Al2SeS (space group R3m) was studied in LDA (remark: without LO-TO splitting), where its maximum zone-center phonon frequency (no LO-TO splitting) equals 487 cm⁻¹. Within SevenNet-0 (machine-learned potential), intermetallic MgAg (space group R3̄m) (remark: without LO-TO splitting) is found to have a maximum zone-center phonon frequency (no LO-TO splitting) of 250 cm⁻¹. Within Stillinger-Weber (force field), ordered HgSe₀.₅S₀.₅ (space group P4̄m2) (remark: without LO-TO splitting) is found to have a maximum zone-center phonon frequency (no LO-TO splitting) of 338 cm⁻¹. β-tridymite SiO₂ (under uniaxial strain of +0.8% in the [0001] direction) was studied in non-SCC DFTB (tight binding) (remark: without LO-TO splitting), where its maximum zone-center phonon frequency (no LO-TO splitting) equals 1272 cm⁻¹. In experiments on unstrained SiO2 (P42/mnm), the highest zone-centre phonon is 966.2 cm⁻¹ (Raman).